Calculations on NbWMo2 [Pm] (+3% biaxial (001) strain at constant perpendicular cell length) with DFT (PBE) yield an average nearest-neighbor distance of 2.761 Å, a shortest center-to-vertex distance in the Nb coordination polyhedron of 2.755 Å and a maximum first-shell bond length around niobium of 2.881 Å.

Calculations on HfZr [P-6m2] with PET-OMat-S (machine-learned potential) (remark: without LO-TO splitting) yield a highest Γ-point phonon frequency of 117 cm-1.

Calculations on HfSi [Cmmm] with DFT-LDA yield a min. optical phonon freq. at Γ (imag. as negative) of 90.20 cm-1.

With revPBE+D3(BJ), we obtain for lonsdaleite (C) [P63/mmc] (-0.8% biaxial strain in the (0001) plane) an electron effective mass of 0.35 m₀. As measured, unstrained C (diamond, Fd-3m) has an electron mass of 0.386 m_e (single crystal, conductivity, time-resolved cyclotron resonance).

With DFT-LDA, we obtain for InGaS2 [P-6m2] (in the InGaSe2 lattice) a hole effective mass mh* harmonically averaged over directions of 0.602 m₀.

With Stillinger-Weber (force field), we obtain for Hg4SSe2Te [Amm2] a Voigt–Reuss–Hill shear modulus of 18.04 GPa, a Hill-averaged Young's modulus of 48.50 GPa, a Hill-averaged Poisson ratio of 0.344, a polycrystalline longitudinal sound velocity of 3.059 km s⁻¹, a transverse elastic wave velocity in the polycrystal of 1.490 km s⁻¹ and a θD from elastic constants of 162.9 K.

Calculations on TiSO5 [Pnma] (P = 4.5 GPa) with DFT (PBEsol) yield a maximum first-shell bond length around titanium of 2.054 Å and a ΔV/V of -4.236 %.

Calculations on AlPO4 [P-42_1m] with HSE06 hybrid DFT yield a theoretical minimum direct band gap of 5.575 eV.

Calculations on wurtzite GaP [P63mc] (+2% biaxial strain in the (0001) plane) with DFT (PBE) yield a cell volume per atom of 21.5 A^3/atom. When unstrained GaP (F-43m) is measured, the volume is 20.24 Å³/atom (diffraction).

Calculations on SnO2 [P4_2/nmc] with GW (G₀W₀@PBE) yield a theoretical band gap of 1.93 eV. When SnO2 (P42/mnm) is measured, the band gap is 3.6 eV (0 K).

With GFN1-xTB (tight binding), we obtain for a sheet of TiSe2 (+1.5% biaxial strain in its plane) (remark: without LO-TO splitting) a highest Γ-point phonon frequency of 226 cm-1.

With WC, we obtain for Zn3InGaO6 [R3m] (P = 6 GPa) a theoretical band gap of 1.19 eV. When Zn3InGaO6 (amorphous) is measured, the optical gap is 2.95 eV (298 K, nominal target composition, film Zn content differs, Tauc plot).